Computed values

BaTiO3 (No. 6), ε_biax = +1.5% in the (001) plane
functional: PBEsol
remark: doubtful
calculated electronic band gap: 1.7 eV
lab value: BaTiO3 (P4mm): band gap = 3.2 eV (undoped)

ordered Ge2AsBr0.5I0.5 (No. 8)
functional: rSCAN
calculated electronic band gap: 0.0 eV

Heusler Rh2CuSn (No. 225)
functional: PBE
bulk modulus B0: 179 GPa

moissanite-6H (SiC), [11-20] axis strained uniaxially by +1%
functional: WC
calculated electronic band gap: 1.8 eV
lab value: unstrained SiC (6-layer polytype, P63mc): band gap = 3.02 eV (an indirect gap, less the exciton's binding energy, at 4.2 K, by photoluminescence)

MnCo3 (R-3m)
functional: r²SCAN
total magnetic moment per atom: 2.3 μB/atom
lab value: Co0.75Mn0.25 (alloy, Fm-3m): saturation moment per atom = 0.5 μB (magnetisation)

MgSn3O4 (No. 107)
functional: PBE0@PBE
calculated direct gap Eg,dir: 3.413 eV

ordered Sn0.2Si0.8C (No. 82)
functional: PBEsol
length of lattice vector a: 7.079 Å
c lattice constant: 4.493 Å
mass per unit volume: 4.295 g cm⁻³
mean distance to the closest neighbouring atom: 1.912 Å

NbWTi2O8 (Cm)
functional: r²SCAN
shortest Ti–neighbor distance in the first coordination shell: 1.740 Å
longest Ti–neighbour distance in the first coordination sphere: 2.183 Å

K2Nb4V2O13 (No. 12)
functional: PBE+U
average volume per atom: 15 Å^3/atom

ordered Ge0.5Sn0.5O2 (No. 4)
functional: PBE0
calculated direct gap Eg,dir: 4.770 eV

orthorhombic HgO, sheared by +2.25% between the [001] and [100] axes
functional: PBE+D3(BJ)
hole effective mass (harmonic mean over directions): 1.280 m₀
energy difference ΔE with respect to the unstrained lattice: 0.214 meV/atom
τ_shear: 0.183 GPa

TiO2 (No. 180), ε_biax = +2% in the (10-10) plane
functional: PBE
calculated electronic band gap: 3.3 eV
lab value: unstrained TiO2 (phase not stated): band gap = 3.0 eV (bulk)

YScGaN3 (P3m1)
functional: LAK
average volume per atom: 12 Å^3/atom

GeS2 (No. 122)
functional: PET-OMat-S+D3(BJ) (machine-learned potential)
remark: doubtful: it relaxed to a cell whose proportions differ from the given one's by over 8%
average volume per atom: 23 Å^3/atom
lab value: volume = 22.88 Å³/atom (diffraction)

Co (No. 225), ε_biax = +1% in the (110) plane
functional: PBE
average volume per atom: 11 Å^3/atom
lab value: unstrained Co (Fm-3m): volume = 11.13 Å³/atom (diffraction)

Ge3Sc2Se3Te3 (No. 12), [001] axis strained uniaxially by +1.6%
functional: GLLB-SC
calculated electronic band gap: 1.0 eV